Calculated properties

crystal & space group & case & theory & remark & result & measured \\
\hline
Mg$_{2}$AgO$_{6}$I & R3, #146 & R3 order with 62% unlike pairs & GGA-PBEsol & - & volume per atom 12.0 Å3/atom & - \\
SnTeSe$_{4}$ & C2/m, #12 & - & mTASK & doubtful & electron band mass 0.38 m₀ & - \\
vacancy-ordered double perovskite Rb$_{2}$SeBr$_{6}$ & - & -1.2% uniaxial strain along [111] & r²SCAN & doubtful & electron band mass 0.38 m₀ & - \\
HgScAlSe2Te2 & C2 & on the lattice of HgAlGaSe2Te2 & r²SCAN & - & electron band mass 0.24 m₀ & - \\
InGa$_{4}$Al$_{2}$N$_{7}$ & R3m, #160 & - & MACE-MPA-0 (machine-learned potential) & - & formation energy from the elements -0.67 eV/atom & - \\
akimotoite (magnesium metasilicate) & R-3, #148 & -4.5% uniaxial strain along [1-100] & rigid-ion Morse (force field) & - & volume per atom 9.1 Å3/atom & unstrained MgSiO3 (R-3): volume = 8.75 Å³/atom (diffraction) \\
CdHgS2 & Pna21 & +1.5% biaxial strain in the (001) plane & r²SCAN & - & calculated direct gap E$_{g}$,dir 0.723 eV & - \\
CO$_{2}$ (carbon dioxide) & C2/c, #15 & at 3 GPa & revM11 & - & calculated direct gap E$_{g}$,dir 14.11 eV & - \\